Calculated properties

Calculations on monoclinic Na₂AlNiO₄ [P2/m] with r2SCAN meta-GGA (remark: not the ground state) yield a length of lattice vector a of 4.933 angstrom, a length of lattice vector b of 2.945 angstrom, a lattice constant c of 5.470 angstrom, a density ρ of 4.265 g/cc, an average distance from each atom to its closest neighbor of 1.990 angstrom and a lattice angle β of the conventional cell of 106.5 °.
Calculations on LaMnO3 [Pm-3m] with WC yield an electronic DOS in a window of about ±0.2 eV centered on the Fermi energy of 0.227 states/eV per atom, a spin polarization around the Fermi energy of -26.86 % and a max. atomic spin moment ms of 3.167 μ_B. In experiments on LaMnO3 (Pnma), the ordered moment is 3.7 μB (for Mn).
Calculations on rhombohedral KBrF₆ [R-3m] with DFT (PBEsol) yield a bulk modulus B0 of 17 GPa.
Calculations on rhombohedral LaGaO3 [R-3c] (+3.6% shear strain between [0001] and [1-100]) with OFR2 yield a strain-induced change in total energy of 4.038 meV/atom and a tangential stress of 2.804 GPa.
With GW (G0W0@PBE), we obtain for orthorhombic B₃P₂As [Pmm2] (at 4 GPa) a computed band gap of 1.71 eV.
With PET-MAD-S 1.6 (machine-learned potential), we obtain for MgZrRuRh [P4/nmm] an energy relative to the ordered F-43m structure of 37.13 meV/atom.
With HSE06 hybrid DFT, we obtain for orthorhombic TlCrO₂Cl₂ [Pmm2] (ferromagnetic) a computed band gap of 2.57 eV.
Calculations on trigonal Hf₃SnSe₇Te [P3m1] with r2SCAN meta-GGA yield an electronic DOS in a window of about ±0.4 eV centered on the Fermi energy of 0.151 states/eV per atom.
Calculations on rock salt ScP with GAM yield an electronic DOS in a window of about ±0.2 eV centered on the Fermi energy of 0.127 states/eV per atom, a Voigt–Reuss–Hill shear modulus of 61.37 GPa, a polycrystalline Young's modulus (Hill) of 150.6 GPa, a second-order elastic constant C11 of 200.5 GPa, a second-order elastic constant C12 of 37.39 GPa and a second-order elastic constant C44 of 50.68 GPa.
Calculations on RbN3 [R-3m] with DFT (PBEsol) (remark: without LO-TO splitting) yield a top zone-centre optical mode of 2187 cm-1. When RbN3 (I4/mcm) is measured, the highest zone-centre phonon is 2008 cm⁻¹ (infrared).
With r2SCAN meta-GGA, we obtain for tetragonal LiAgB₂S₄ [I-4] (+3.38% [110]/[001] shear strain) (remark: doubtful) a harmonic average of the effective mass of holes over crystal directions of 1.086 m_0.
With HSE06+D3(BJ), we obtain for monoclinic Ge₂H₂Cl₄ [P2₁/c] (remark: doubtful: it includes the strain energy of another functional's geometry) a formation energy per atom of -0.66 eV atom⁻¹.
With r2SCAN+rVV10, we obtain for Tl2CuNiCl6 [P-3m1] a computed band gap of 0.00 eV.
Calculations on ReB2 [P63/mmc] with PET-OMAD-S (machine-learned potential) yield a Voigt–Reuss–Hill shear modulus of 134.8 GPa, a polycrystalline Young's modulus (Hill) of 354.9 GPa, a second-order elastic constant C11 of 569.2 GPa, a second-order elastic constant C12 of 184.1 GPa, a second-order elastic constant C13 of 189.0 GPa and a second-order elastic constant C33 of 631.8 GPa. Experimentally, ReB2 (hexagonal ReB2 type, P63/mmc) has a shear modulus of 273 GPa (295 K, resonant ultrasound spectroscopy) and a Young's modulus of 661 GPa (295 K, resonant ultrasound spectroscopy).
Calculations on Y3Cu2Pd2Ga4 [Cm] (+4.5% biaxial strain in the (001) plane, other dimensions held) with r2SCAN meta-GGA yield an average distance from each atom to its closest neighbor of 2.716 angstrom, a minimum first-shell distance around Pd of 2.591 angstrom and a longest center-to-vertex distance in the Pd coordination polyhedron of 3.228 angstrom.
With PET-MAD-S 1.6 (machine-learned potential), we obtain for trigonal Hf₃ZrSb₂As₂ [P-3m1] (P-3m1 configuration, 20% heteroatomic pairs) an atomic volume of 21.8 Å³/atom.